| Crystal | Symmetry | Method | Result | lab value |
|---|---|---|---|---|
| lutetium dioxycarbonate (Lu2O2(CO3)) | Cmcm | DFT-r2SCAN | calculated lowest direct bandgap 5.00 eV | - |
| double perovskite Ba2YBiO6 | Fm-3m | DFT-HSE06 | calculated lowest direct bandgap 4.05 eV; theoretical density 7.04 g/cm³; formation energy with respect to competing phases 7 meV atom⁻¹ | - |
| AuBrCl2 | C2/c | DFT-HSE06 | calculated lowest direct bandgap 1.93 eV | - |
| PdK2As2 | Cmcm | r2SCAN+rVV10 | calculated lowest direct bandgap 0.90 eV | - |
| NaNbWO6 | P1 | DFT-r2SCAN | calculated lowest direct bandgap 2.54 eV | - |
| Swarts reagent (SbF3) | C2/c | HSE06+D3 | calculated lowest direct bandgap 5.72 eV; theoretical density 4.05 g/cm³; formation energy with respect to competing phases 34 meV atom⁻¹ | SbF3 (Ama2): density = 4.38 g/cm³ (288 to 298 K) |
| rhombohedral caesium lead fluoride | - | DFT-HSE06 | calculated lowest direct bandgap 4.77 eV | - |
| cubic zinc thioindate | - | DFT-HSE06 | calculated lowest direct bandgap 2.47 eV | ZnIn2S4 (hexagonal, P63mc): band gap = 2.4 eV (powder, UV-vis diffuse reflectance) |
| Li2B2F4H4 | P-4 | DFT-HSE06 | calculated lowest direct bandgap 8.55 eV | - |
| TlMn2AsSe | I4mm | DFT-HSE06 | calculated lowest direct bandgap 1.70 eV | - |
| LiAgTe | P63mc | DFT-PBE | calculated lowest direct bandgap 0.58 eV | - |
| NaAsTe2 | R-3m | DFT-HSE06 | calculated lowest direct bandgap 1.53 eV | - |